BaZnSbP [P4/nmm] by r²SCAN -> density 5.59 g/cm³, energy above competing phases 42 meV/atom, cohesive energy 3.18 eV/atom, states at Fermi level 0.09 per eV per atom
BaFe2Se4 [I4/m] by r2SCAN+rVV10 -> density 5.31 g/cm³, energy above competing phases -44 meV/atom, cohesive energy 4.28 eV/atom
AgAlS2 [R-3m] by r2SCAN+rVV10 -> volume 17.2 Å³ per atom [experiment: AgAlS2 (P3m1): volume 18.14 Å³/atom (diffraction)]
Li$_{2}$SrMgP$_{2}$ [No. 156] by HSE -> calculated band gap 1.97 eV
wurtzite ZnS [P63mc] by G0W0 with the Wannier-Mott model (from r2SCAN) (remark: with the Wannier-Mott model standing in for that equation) -> calculated optical gap by G0W0 and the Bethe-Salpeter equation 3.69 eV [experiment: band gap 3.91 eV (2H, 2 K, gap at Gamma)]
LiFeMoO$_{4}$Cl [No. 11] by a test of r2SCAN+U's magnetic order (no splitting calculated) -> mean altermagnetic splitting in HSE06 0.000 eV
TiF$_{2}$ [No. 225] by r2SCAN+U -> volume 11.5 Å³ per atom [experiment: volume 11.42 Å³/atom (diffraction)]
Ni$_{3}$Fe$_{2}$O$_{6}$ [No. 12] by r2SCAN+U -> net magnetic moment 0.36 μB per atom